rhombohedral Au$_2$TeBr$_6$ (#148) by RS-DDH => calculated E$_g$ (direct) 2.209 eV
rhombohedral MgCdZn$_2$O$_4$ (#160), +3% biaxial strain in (11-20), no Poisson relaxation by PBEsol (remark: doubtful: the gap is so narrow that the bands may be inverted) => m$_e$* 0.11 mₑ
rhombohedral ordered Cd$_{0.75}$Hg$_{0.25}$Te (#160) by r2SCAN => m$_e$* 0.05 mₑ
rhombohedral CTe$_{14}$ (#166) by r²SCAN+rVV10+SOC => directional harmonic mean hole mass ⟨1/m$_h$*⟩⁻¹ 0.475 mₑ
trigonal Ti$_3$VSe$_8$ (#164) by r²SCAN+rVV10 => net spin moment 0.09 μB/atom
Ag7Ni3 (C2/m) by EAM (force field) => lowest zone-center optical phonon frequency (negative if imaginary) 45.38 cm⁻¹
trigonal Mg$_3$Cu$_2$Zn$_2$P$_4$ (#164), uniaxial [11-20] strain of -2.4% by HSE06 => density of states within about 0.4 eV of the Fermi energy 0.032 states/eV per atom
monoclinic BaO$_6$Br$_2$ (#15) by r2SCAN => polycrystalline shear modulus in the Voigt-Reuss-Hill approximation 15.40 GPa, E$_{VRH}$ 37.33 GPa, Poisson's ratio (Voigt–Reuss–Hill average) 0.212, longitudinal wave velocity of the polycrystalline aggregate 3.249 km/s, transverse wave speed c$_T$ in a polycrystalline solid 1.964 km/s
tetragonal Ti$_5$PbSi$_2$ (#140) by SevenNet-0 (machine-learned potential) => formation energy -0.56 eV/atom
triclinic C$_{30}$H$_{15}$IN$_9$ (#1), external pressure of 4 GPa by rVV10 => largest on-site spin moment 0.013 μB
tetragonal magnesium metastannate (#99) by LDA+U (remark: doubtful) => directional harmonic mean hole mass ⟨1/m$_h$*⟩⁻¹ 2.215 mₑ
monoclinic Cu$_4$AlInS$_6$ (#8), uniaxial [001] strain of +1% by HISS => volume per atom 19.1 Å^3/atom
tetragonal Ba$_2$Mg$_4$InSn$_3$ (#115) by PET-OMat-S (machine-learned potential) => lowest zone-center optical phonon frequency (negative if imaginary) 11.43 cm⁻¹
Pd2AuIn (P4/mmm) by r2SCAN => density of states within about 0.2 eV of the Fermi energy 0.173 states/eV per atom, average electron speed at the Fermi level 6.327 10⁵ m/s, polycrystalline shear modulus in the Voigt-Reuss-Hill approximation 56.87 GPa, E$_{VRH}$ 151.9 GPa, elastic stiffness c11 211.6 GPa, elastic stiffness c12 118.4 GPa
tetragonal Be$_2$Cd$_3$SSe$_4$ (#119), (001) biaxial strain, ε = -1.5% by mBJ => calculated band gap 2.09 eV
rhombohedral silver metavanadate (#148) by HSE06 => volume per atom 12.1 Å^3/atom [experiment: AgVO3 (C2/c): volume 14.08 Å³/atom (diffraction)]